Simulation summary

[PBEsol] rhombohedral Mo6SbS8 [R-3, rhombohedral]: formation energy = -0.7 eV per atom
[PET-OMAD-S+D3(BJ) (machine-learned potential)] ZrS2 (zirconium(IV) sulfide), nanosheet, +1.5% uniaxial strain along the shortest lattice vector (remark: without LO-TO splitting): highest zone-center phonon = 340 cm⁻¹
[rVV10] monoclinic ordered WReS0.5Se3.5 [Pm, monoclinic], +1.2% uniaxial strain parallel to [100]: volume = 21 Å³ per atom
[PBEsol] monoclinic ordered In0.2Ga0.4Al0.4N [Cm, monoclinic], uniaxial [001] strain of +2.4%, laterally clamped: electron effective mass = 0.19 electron masses
[PET-OMat-S (machine-learned potential)] HfZrNb2Si4 [Pmmm], at 9 GPa: volume = 16 Å³ per atom
[PBEsol+U] trigonal ordered Cd0.5Zn0.5Te [P3m1, trigonal], -2.4% isotropic strain within the (0001) plane (remark: without LO-TO splitting): highest zone-center phonon = 181 cm⁻¹
[PBE] hexagonal Ta6HfSiC4 [P-6m2, hexagonal]: formation energy = -0.5 eV per atom
[PBE] tetragonal YV4Si2 [P42/mnm, tetragonal]: volume = 16 Å³ per atom
[PBEsol] tetragonal Fe2Pt3Ni3 [P4mm, tetragonal], -1.5% isotropic strain within the (001) plane: density of states within about 0.2 eV of the Fermi level = 0.902 states/eV per atom, spin polarisation near the Fermi level = -57.19 %, largest spin moment on one atom = 3.005 μB, energy relative to the unstrained cell = 5.680 meV/atom, mean in-plane stress, positive in tension = -4.915 GPa
[revPBE] cubic ordered Sn0.5Si0.5O2 [F-43m, cubic]: Poisson's ratio (Hill average) = 0.424, longitudinal speed of sound in a polycrystal = 6.827 km/s, transverse speed of sound in a polycrystal = 2.478 km/s, elastic Debye temperature = 291.8 K
[r²SCAN+rVV10] CoNi2Cu [Cmmm]: magnetic moment = 0.8 μB per atom
[PBE] PtPd2NiSi4 [Pm], +2% biaxial strain in the (001) plane, other dimensions held: density of states within about 0.2 eV of the Fermi level = 0.300 states/eV per atom, energy relative to the unstrained cell = 11.77 meV/atom, mean in-plane stress, positive in tension = 6.211 GPa
[PET-MAD-S 1.6 (machine-learned potential)] Hf3NbSe8 [C2/m]: shear modulus (Hill average) = 41.95 GPa, Young's modulus (Hill average) = 100.2 GPa
[RPBE+D3] hexagonal ordered InGa0.5Al0.5O3 [P-6m2, hexagonal]: formation energy = -1.9 eV per atom
[PBEsol] SnSe2 (tin(IV) selenide), nanosheet: lowest optical phonon at the zone centre (negative if imaginary) = 110.2 cm⁻¹
[LDA] hexagonal HfS2 (hafnium disulphide) [P63mc, hexagonal]: volume = 21 Å³ per atom
[PBE+D3(BJ)] monoclinic SnPtSSe3 [Pm, monoclinic]: volume = 22 Å³ per atom
[PBE+D3(BJ)] hexagonal Mo3ReS8 [P-6m2, hexagonal]: lattice constant a = 3.145 Å, lattice constant c = 23.99 Å, density = 5.905 g/cm³, mean distance to the nearest neighbour = 2.399 Å
[PBEsol] tetragonal ordered Li2HfSi0.5Ge0.5O5 [P-4m2, tetragonal]: formation energy = -2.7 eV per atom
[PBE] monoclinic RhCoCuNi [C2, monoclinic]: magnetic moment = 0.8 μB per atom
[PBE] In2PBi [R3m]: volume = 33 Å³ per atom
[PBE] α-beryllia, strained +1.12% in shear between [0001] and [11-20]: calculated band gap = 7.6 eV; vs experiment: unstrained BeO (wurtzite, P63mc): band gap = 10.6 eV
[PET-OMat-S (machine-learned potential)] HfZrTi2O8 [P2], +1.5% uniaxial strain along [010]: volume = 12 Å³ per atom
[r2SCAN] rhombohedral LiTaN2 [R-3m, rhombohedral]: volume = 12 Å³ per atom
[BLYP] rhombohedral Si7C3 [R3m, rhombohedral], +1.5% isotropic strain within the (0001) plane: volume = 15 Å³ per atom
[PBEsol] rock-salt zirconium mononitride: elastic constant C44 = 121.9 GPa, Poisson's ratio (Hill average) = 0.254, longitudinal speed of sound in a polycrystal = 8.066 km/s, transverse speed of sound in a polycrystal = 4.634 km/s, elastic Debye temperature = 673.3 K; vs experiment: C44 = 138 GPa (295 K, neutron scattering), Poisson's ratio = 0.25, Debye temperature = 515 K (calorimetric, heat capacity)
[PET-OMat-S (machine-learned potential)] orthorhombic ZrFe6Si6 [Cmmm, orthorhombic], +2.25% uniaxial strain parallel to [1-100]: energy relative to the unstrained cell = 3.413 meV/atom, uniaxial stress, positive in tension = 3.844 GPa
[PBE] tetragonal Mn6Cd2CN [P4/mmm, tetragonal]: density = 7.412 g/cm³, mean distance to the nearest neighbour = 2.174 Å, lattice constant a = 4.018 Å, lattice constant c = 8.055 Å, mean distance from the Cd site to its 12 nearest neighbours = 2.843 Å
[PBE] As2Te3 (arsenic tritelluride), nanosheet: ionization energy = 4.8 eV
[PBE] α-Al2O3 [R-3c]: density = 3.868 g/cm³, mean distance to the nearest neighbour = 1.874 Å, lattice constant a = 4.808 Å, lattice constant c = 13.12 Å, mean distance from the Al site to its 6 nearest neighbours = 1.932 Å; vs experiment: density = 3.98 g/cm³ (sapphire, 293 K), a = 4.76, c = 12.95 Å (α)
[PBE0@PBE] rhombohedral Bi3AlO6 [R3, rhombohedral], +1.5% isotropic strain within the (0001) plane: calculated smallest direct gap = 4.176 eV
[r2SCAN] trigonal GdYbAl2O6 [P-3m1, trigonal] (remark: 4f moments left out): magnetic moment = 0.7 μB per atom